When rock-salt zinc monoxide is calculated with revTPSS, the cell volume per atom is 9.8 Å³/atom. When ZnO (P63mc) is measured, the volume is 11.90 Å³/atom (298 K, diffraction).
We ran PET-MAD-S 1.6 (machine-learned potential) on Rb2AuGaF6 in Fm-3m and found that its formation enthalpy is -2.50 eV atom⁻¹.
When KLaCrO4 in Cmmm (spins ferromagnetic) is calculated with HSEsol, the maximum site-projected spin moment is 2.733 Bohr magnetons.
When cubic BaMn3Ni4O12 in Im-3, cubic is calculated with PBE+U, the total magnetic moment per atom is 0.75 μB/atom.
We ran DFT (r2SCAN) on Al2PAs in P3m1 (remark: without LO-TO splitting) and found that its maximum zone-center phonon frequency (no LO-TO splitting) is 468 cm⁻¹.
When zeta′-Au5Sn (ε_biax = +1.5% in the (0001) plane, all other strains zero) is calculated with DFT (PBEsol), the density of electronic states g(E) within roughly 0.2 eV on either side of the Fermi level is 0.284 states/eV per atom.
We ran PET-OMAD-S (machine-learned potential) on CaCu5-type SrCu5 (-3% biaxial strain parallel to (0001)) and found that its cell volume per atom is 14.8 Å³/atom. Measurements on unstrained SrCu5 (P6/mmm) find a volume of 16.21 Å³/atom (diffraction).
When tetragonal BaSrNb2O6 in P4/mmm, tetragonal is calculated with DFT (LDA), the cell volume per atom is 13.0 Å³/atom.
When zabuyelite (dilithium carbonate) (-0.75% biaxial strain parallel to (100)) is calculated with DFT (PBEsol), the electron effective mass m* is 1.79 m0.
We ran DFT (PBEsol) on Fe2IrCo in Cmmm and found that its calculated band gap is 0.00 eV.
When cubic CaCo3Ir4O12 in Im-3, cubic is calculated with PBE+U, the maximum site-projected spin moment is 2.510 Bohr magnetons.
When tetragonal Ag3AsSe4 in I-42m, tetragonal is calculated with PET-OMat-S (machine-learned potential), the lowest zone-centre optic mode frequency (negative when imaginary) is 27.45 cm⁻¹.
When orthorhombic Ge2CO6 in C222, orthorhombic is calculated with HSE06@PBE, the calculated band gap is 4.95 eV.
When zinc-blende aluminum monophosphide in F-43m, cubic is calculated with hybrid DFT (HSE06), the calculated direct gap E_g,dir is 4.181 eV. As measured, it has a smallest direct gap of 3.6 eV (cubic, 4.2 K, at Γ point).
We ran SevenNet-0 (machine-learned potential) on SrSc2HfO6 in P4/mmm and found that its formation enthalpy is -2.88 eV atom⁻¹.
We ran SevenNet-0 (machine-learned potential) on trigonal Ga3N2Sb in P3m1, trigonal (remark: doubtful: the cell is unstable against strain in DFT) and found that its Hill-averaged shear modulus G_H is 18.69 GPa, its E_Hill is 50.34 GPa, its second-order elastic constant C11 is 125.9 GPa, its second-order elastic constant C12 is 65.87 GPa, its second-order elastic constant C13 is 17.97 GPa and its second-order elastic constant C33 is 73.82 GPa.
When cubic Y4PSe3 in Pm-3m, cubic is calculated with r2SCAN+rVV10, the calculated band gap is 0.00 eV.
We ran SCAN on cubic TbAs (terbium monoarsenide) in Fm-3m, cubic (-0.75% biaxial strain parallel to (001)) and found that its electronic density of states at the Fermi level N(E_F) is 0.068 states/eV per atom, its spin polarization ratio near the Fermi energy is 74.24 % and its maximum site-projected spin moment is 5.884 Bohr magnetons. Experimentally, unstrained TbAs (Fm-3m) has an ordered moment of 7.7 μB (powder, for Tb, neutron diffraction).
We ran MACE-MPA-0 (machine-learned potential) on rhombohedral PbMg4SeTe4 in R3m, rhombohedral and found that its formation enthalpy is -0.81 eV atom⁻¹.
We ran DFT (PBEsol) on wurtzite indium mononitride in P6_3mc, hexagonal and found that its lowest zone-centre optic mode frequency (negative when imaginary) is 83.00 cm⁻¹.
When Cd2SeTe in P3m1 is calculated with DFT (r2SCAN), the cell parameter a is 4.491 Å, the c-axis lattice parameter is 21.98 Å, the crystallographic density D_x is 5.597 g/cm³, the mean nearest-neighbor separation is 2.714 Å and the shortest Cd–X distance (X any atom) is 2.655 Å.
We ran r2SCAN+D4 on trigonal La2O3 (lanthanum sesquioxide) in P-3m1, trigonal (+1.2% biaxial strain parallel to (10-10)) and found that its lowest zone-centre optic mode frequency (negative when imaginary) is 101.0 cm⁻¹.
When trigonal Hf2SSe3 in P-3m1, trigonal (-1% biaxial strain parallel to (0001)) is calculated with PBE+D3(BJ) (remark: doubtful: the gap is so narrow that the bands may be crossed or inverted), the calculated band gap is 0.08 eV. Measurements on unstrained Hf2SSe3 (alloy, P-3m1) find a band gap of 1.35 eV (300 K, optical absorption edge).
When VCoNiSi3 in R3m (+1.2% uniaxial strain along [0001]) is calculated with BLYP, the density of electronic states g(E) within roughly 0.4 eV on either side of the Fermi level is 0.570 states/eV per atom.
When cubic GeSnO4 in F-43m, cubic is calculated with hybrid DFT (HSE06), the calculated band gap is 3.68 eV.
We ran DFT (PBE) on hexagonal MnRuAs in P-62m, hexagonal (-1% biaxial strain parallel to (0001)) and found that its total magnetic moment per atom is 1.31 μB/atom. Experimentally, unstrained MnRuAs (P-62m) has a net moment of 1.32 μB/atom (from the saturation magnetisation).
We ran DFT (PBEsol) on trigonal MgCd3Zn4O8 in P3m1, trigonal and found that its cell parameter a is 6.719 Å, its c-axis lattice parameter is 5.485 Å, its crystallographic density D_x is 5.816 g/cm³ and its mean nearest-neighbor separation is 2.003 Å.
When orthorhombic SrCd2S3 in Cmmm, orthorhombic is calculated with optB88-vdW, the cell volume per atom is 25.9 Å³/atom.
When tetragonal W2CrO9 in P4/mmm, tetragonal is calculated with DFT (PBEsol), the crystallographic density D_x is 5.928 g/cm³, the mean nearest-neighbor separation is 1.857 Å, the cell parameter a is 3.760 Å, the c-axis lattice parameter is 11.17 Å and the average distance from the Cr site to its 6 nearest neighbors is 1.846 Å.
When SbBN2 in R3m is calculated with rev-vdW-DF2, the cell volume per atom is 10.8 Å³/atom.
We ran PW91 on monoclinic ZrW2Mo in P2/m, monoclinic ([001]–[010] shear strain: +4.5%) and found that its density of electronic states g(E) within roughly 0.2 eV on either side of the Fermi level is 0.783 states/eV per atom, its Fermi velocity averaged over the Fermi surface is 4.948 10⁵ m/s, its energy difference ΔE with respect to the unstrained lattice is 7.984 meV atom⁻¹ and its τ_shear is 3.294 GPa.
When tetragonal In2PAs in P-4m2, tetragonal is calculated with PET-OMat-S (machine-learned potential) (remark: without LO-TO splitting), the maximum zone-center phonon frequency (no LO-TO splitting) is 281 cm⁻¹.